{"compound": "WV3C4", "space_group": "Pm-3m", "system": "B_C (next to 6 V), 6.25% B doping", "method": "PBEsol", "a [Å]": 4.197, "mean dopant-site bond length (CN = 6) [Å]": 2.165, "relative variation of the volume per atom [%]": 0.495}
{"compound": "AlBP2", "space_group": "Pm", "method": "PBE", "a [Å]": 6.204, "unit-cell parameter b [Å]": 3.525, "unit cell dimension c [Å]": 8.840}
{"compound": "La4Pb3", "space_group": "I-43d", "lab value": "a = 9.819 Å (diffraction)", "method": "r2SCAN", "a [Å]": 9.924}
{"compound": "GeSi7", "space_group": "R3", "system": "Sb substituting for Ge, 1 in 4", "method": "PBEsol", "a [Å]": 9.448, "unit cell dimension c [Å]": 5.753, "mean dopant-site bond length (CN = 4) [Å]": 2.608, "relative variation of the volume per atom [%]": 1.294}
{"compound": "rutile CrO2", "space_group": "P42/mnm", "system": "V substituting for Cr, 1 in 8", "method": "PBEsol", "a [Å]": 4.417, "unit cell dimension c [Å]": 2.877, "mean dopant-site bond length (CN = 6) [Å]": 1.876, "relative variation of the volume per atom [%]": 0.598}
{"compound": "Ni2YSi2", "space_group": "I4/mmm", "system": "Al_Ni, 1 out of 10", "method": "PBE", "a [Å]": 3.960, "unit cell dimension c [Å]": 9.727, "mean dopant-site bond length (CN = 4) [Å]": 2.461, "relative variation of the volume per atom [%]": 1.342}
{"compound": "WZrN2", "space_group": "P-6", "method": "PBEsol", "a [Å]": 5.212, "unit cell dimension c [Å]": 5.840, "D_calc [g/cm3]": 10.99, "mean nearest-neighbor separation [Å]": 2.114, "average distance between Zr and its 3 nearest neighbours [Å]": 2.150}
{"compound": "NiAs-type VP", "space_group": "P63/mmc", "lab value": "a = 3.178, c = 6.222 Å (anti-NiAs type, 298 K), density = 5 g/cm³ (hexagonal, theoretical density)", "method": "PBEsol", "a [Å]": 3.095, "unit cell dimension c [Å]": 6.266, "D_calc [g/cm3]": 5.232, "mean nearest-neighbor separation [Å]": 2.377, "average distance between P and its 6 nearest neighbours [Å]": 2.377}
{"compound": "TaZrSe4", "space_group": "C2/c", "method": "PBE+D3(BJ)", "a [Å]": 12.15, "unit-cell parameter b [Å]": 7.175, "unit cell dimension c [Å]": 6.179, "β angle of the conventional unit cell [°]": 90.28}
{"compound": "O3-NaCoO2", "space_group": "R-3m", "system": "Cl substituting for O, 12.5% Cl", "method": "PBE", "remark": "doubtful: the run may have ended in a false, metastable or unconverged electronic or spin state", "a [Å]": 3.097, "unit cell dimension c [Å]": 16.77, "mean dopant-site bond length (CN = 3) [Å]": 2.418, "relative variation of the volume per atom [%]": 19.02}
{"compound": "AuNa2", "space_group": "I4/mcm", "system": "Cd_Na, 1 out of 16", "method": "LDA", "a [Å]": 7.079, "unit cell dimension c [Å]": 5.451, "mean dopant-site bond length (CN = 15) [Å]": 3.360, "relative variation of the volume per atom [%]": -1.723}
{"compound": "Cd3Sc", "space_group": "P63/mmc", "lab value": "a = 6.33, c = 4.853 Å (diffraction)", "method": "PBEsol", "a [Å]": 6.277, "unit cell dimension c [Å]": 4.806}
{"compound": "VTaO5", "space_group": "P21/m", "method": "r2SCAN", "a [Å]": 3.914, "unit-cell parameter b [Å]": 3.722, "unit cell dimension c [Å]": 12.40, "D_calc [g/cm3]": 5.734, "mean nearest-neighbor separation [Å]": 1.797, "β angle of the conventional unit cell [°]": 90.08}
{"compound": "Ti2ZrHfSi4", "space_group": "Pm", "system": "In_Si (site 3 of 4), 6.25% In doping", "method": "PBE", "a [Å]": 5.199, "unit-cell parameter b [Å]": 3.751, "unit cell dimension c [Å]": 6.786, "mean dopant-site bond length (CN = 9) [Å]": 2.779, "relative variation of the volume per atom [%]": 2.134}
{"compound": "BaTiO3", "space_group": "Pm-3m", "system": "V substituting for Ti, 25% V", "method": "LDA", "a [Å]": 3.922, "mean dopant-site bond length (CN = 6) [Å]": 1.923, "relative variation of the volume per atom [%]": -1.339}
{"compound": "Ti2LaKO6", "space_group": "P4/mmm", "method": "PBE", "a [Å]": 3.931, "unit cell dimension c [Å]": 7.882}
{"compound": "GeC", "space_group": "P63/mmc", "method": "rev-vdW-DF2", "a [Å]": 3.226, "unit cell dimension c [Å]": 7.182, "D_calc [g/cm3]": 4.342, "mean nearest-neighbor separation [Å]": 1.863, "average layer-to-layer distance [Å]": 3.591}
{"compound": "half-Heusler SnCuMg", "lab value": "a = 6.262 Å (MgAgAs type)", "method": "PBE", "a [Å]": 6.248}
{"compound": "In2ZnS4", "system": "Se_S (next to 3 Zn) in a sheet, 1 out of 16", "method": "PBE", "a [Å]": 3.936, "thickness t measured between outermost atomic centres [Å]": 9.980, "mean dopant-site bond length (CN = 3) [Å]": 2.403, "areal strain based on area per atom [%]": 0.877}
{"compound": "Hf2PtNiGe2", "space_group": "R3m", "system": "Ga substituting for Ge (4-fold site), 1 in 8", "method": "PBEsol", "a [Å]": 4.196, "unit cell dimension c [Å]": 20.77, "mean dopant-site bond length (CN = 4) [Å]": 2.587, "relative variation of the volume per atom [%]": 0.162}
{"compound": "AlGa2InO6", "space_group": "R3", "system": "Si_Ga (site 2 of 2), 1 out of 8", "method": "PBEsol", "a [Å]": 5.062, "unit cell dimension c [Å]": 13.75, "mean dopant-site bond length (CN = 6) [Å]": 1.826, "relative variation of the volume per atom [%]": 0.158}
{"compound": "Ge5Si7", "space_group": "P1", "method": "PBE", "a [Å]": 3.952, "unit-cell parameter b [Å]": 6.848, "unit cell dimension c [Å]": 10.44}
{"compound": "Hf3S5Se", "space_group": "P3m1", "system": "Sc substituting for Hf (site 3 of 3), 1 in 12", "method": "r2SCAN+D3(BJ)", "a [Å]": 3.631, "unit cell dimension c [Å]": 17.85, "mean dopant-site bond length (CN = 6) [Å]": 2.620, "relative variation of the volume per atom [%]": -0.087}
{"compound": "SnMg4SiO8", "space_group": "F-43m", "system": "Cd_Mg, 1 out of 8", "method": "r2SCAN", "a [Å]": 8.430, "mean dopant-site bond length (CN = 6) [Å]": 2.244, "relative variation of the volume per atom [%]": 3.308}